DFT results

Within PET-OMat-S (machine-learned potential), Mg2SiGeN4 (Pc) is found to have an average volume per atom of 11.5 Å3/atom.
Within DFT-PBEsol, ordered MoAs1.5P0.5 (Cm) is found to have an average volume per atom of 16.0 Å3/atom.
Within PET-OMat-S (machine-learned potential), InGaNSb (P3m1) is found to have an average volume per atom of 22.4 Å3/atom.
Within DFT-PBE, SnSi4C3Ge2 (R3m) is found to have an average volume per atom of 15.7 Å3/atom.
Cs2NaScF6 (Fm-3m) was studied in DFT (LDA), where its average volume per atom equals 15.8 Å3/atom.
Ni2PdSb4 (C2/m) was studied in DFT-PBEsol, where its average volume per atom equals 19.3 Å3/atom.
Within MACE-MPA-0 (machine-learned potential), L10 CoPt is found to have an average volume per atom of 13.5 Å3/atom. In the lab, it shows a volume of 13.34 Å³/atom (diffraction).
W2Co5Mo (Cmmm) was studied in DFT-PBEsol, where its average volume per atom equals 12.0 Å3/atom.
Within r2SCAN+SOC, Cs2PtClF5 (I4mm) is found to have an average volume per atom of 22.1 Å3/atom.
Within MACE-MPA-0 (machine-learned potential), RuNbO4 (Cmmm) is found to have an average volume per atom of 11.7 Å3/atom.
Within DFT-PBEsol, VB2 (vanadium diboride) (Cmmm) is found to have an average volume per atom of 7.7 Å3/atom. As measured, VB2 (P6/mmm) has a volume of 7.93 Å³/atom (295 K, diffraction).
Within MACE-MPA-0+D3(BJ) (machine-learned potential), R-niobium pentoxide (C2/m) is found to have an average volume per atom of 14.5 Å3/atom. Measurements on it find a volume of 14.64 Å³/atom (diffraction).
Hf2TiSnO8 (P2) was studied in DFT-r2SCAN, where its average volume per atom equals 13.3 Å3/atom.
ordered ScAl0.5Ga0.5O3 (R3) was studied in SevenNet-0+D3(BJ) (machine-learned potential), where its average volume per atom equals 10.3 Å3/atom.
Pt3Se4Te2 (P3m1) was studied in PBE+D3(BJ), where its average volume per atom equals 21.0 Å3/atom.
SnSi5 (Pm) was studied in MACE-MPA-0 (machine-learned potential), where its average volume per atom equals 22.7 Å3/atom.
alpha-AuTi3 (Pm-3m) was studied in DFT-PBE, where its average volume per atom equals 16.9 Å3/atom. In experiments on it, the volume is 17.83 Å³/atom (diffraction).
Within DFT-r2SCAN, ordered Hf0.5Zr0.5S2 (I-4m2) is found to have an average volume per atom of 23.7 Å3/atom.
SnAu2Ag4In5 (Cm) was studied in DFT-r2SCAN, where its average volume per atom equals 21.4 Å3/atom.
Within PET-MAD-S 1.6 (machine-learned potential), Bi3SbSe2Te4 (Cm) is found to have an average volume per atom of 33.9 Å3/atom.
ordered Cu3In1.5Ga0.5ScO6 (P-31m) was studied in DFT-PBEsol, where its average volume per atom equals 12.9 Å3/atom.
Within PET-OMat-S+D3(BJ) (machine-learned potential), NaCl-type sodium iodide is found to have an average volume per atom of 32.2 Å3/atom. In experiments on NaI (Fm-3m), the volume is 33.90 Å³/atom (diffraction).
SnO2 (P3121) was studied in SevenNet-l3i5 (machine-learned potential), where its average volume per atom equals 18.0 Å3/atom. Measurements on SnO2 (P42/mnm) find a volume of 11.91 Å³/atom (diffraction).
Cd4HgTe2Se3 (Cm) was studied in DFT-PBEsol, where its average volume per atom equals 30.7 Å3/atom.
AlIr (R-3m) was studied in DFT (LDA), where its average volume per atom equals 13.8 Å3/atom.
ordered K0.5Na0.5Pt2Se1.5S1.5 (Cm) was studied in DFT-PBE, where its average volume per atom equals 24.2 Å3/atom.
Within MACE-MPA-0 (machine-learned potential), KLi4TaO5 (P-1) is found to have an average volume per atom of 11.5 Å3/atom.
MgCdZn2Si2O8 (C2) was studied in MACE-MPA-0+D3(BJ) (machine-learned potential) (remark: doubtful: it relaxed to a cell whose proportions differ from the given one's by over 8%), where its average volume per atom equals 11.8 Å3/atom.
Si2GeN4 (P2_1/m) was studied in DFT-PBEsol, where its average volume per atom equals 11.1 Å3/atom.
Within PBEsol+D3(BJ), GaAlO3 (R3c) is found to have an average volume per atom of 9.2 Å3/atom.
LiTiO2 (P4/mmm) was studied in DFT-PBEsol, where its average volume per atom equals 8.5 Å3/atom.
ordered Al0.5Ga0.5P (P-4m2) was studied in DFT (LDA), where its average volume per atom equals 20.1 Å3/atom.